r2SCAN predicts that ScBiO₃ (R3c) has a theoretical direct band gap of 3.597 eV. As measured, S (Fddd) has a volume of 25.78 Å³/atom (diffraction). PBEsol predicts that S (P3₂21) has a cell volume per atom of 24.6 Å^3/atom. Measurements on BaYMn2O5 (P4/nmm) find a = 5.55, c = 7.655 Å (powder, X-ray diffraction). PBE+U predicts that BaYMn₂O₅ (P4/nmm) has an a of 5.609 angstrom and a lattice parameter c of 7.758 angstrom. r2SCAN gives Fe3PdNi2 (C2/m) a theoretical band gap E_g of 0.00 eV. r2SCAN gives Zr₈Mo₄CN₃ (P3̄m1) a theoretical band gap E_g of 0.00 eV. PBE predicts that a 2D slab of Bi₂Se₃ has a theoretical band gap E_g of 1.14 eV. AM05 gives CuScS₂ (Pmn2₁) (remark: doubtful: it includes the strain energy of another functional's geometry) an E_form of -1.03 eV per atom. PBE gives GaSn (Imm2) a density of states within about 0.2 eV of the Fermi energy of 0.495 states/eV per atom.